First-principles data

[PBE+U] Mn₂CrAs₂O₉ [Iba2]: magnetization M = 0.00 μB per atom
[PBEsol] intermetallic CoTi [Pm3̄m], at the lattice parameters of CoFe: nearest-neighbor distance averaged over all atoms = 2.422 Å, average of the 8 shortest interatomic distances from the Ti site = 2.422 Å
[r²SCAN] Fe9CoPd2 [P4/mmm]: N(E) within ~0.4 eV of EF = 0.579 states/eV per atom, DOS spin polarization near EF = -57.17 %, maximum local spin moment = 3.019 Bohr magnetons
[HSE06] CdMg₄S₃Se₂ [R3m]: computed VBM–CBM gap = 3.27 eV
[LDA] B2 MnPt (remark: not the ground state): V/N = 14.1 A^3/atom; vs observed: MnPt (P4/mmm): volume = 13.79 Å³/atom (diffraction)
[PBE] Pd3CoB4 [Pm] (remark: doubtful: it includes the strain energy of another functional's geometry): formation energy = -0.05 eV per atom
[rev-vdW-DF2] Sn2Ge2SSe7 [Cm]: a = 24.92 Å, length of lattice vector b = 3.730 Å, lattice parameter c = 6.466 Å, mass per unit volume = 5.519 g/cm3, nearest-neighbor distance averaged over all atoms = 2.603 Å, lattice angle β of the conventional cell = 104.4 degrees
[PBE] Al5N4As [I-4] (remark: doubtful): hole eff. mass (directional harmonic avg.) = 2.056 m_e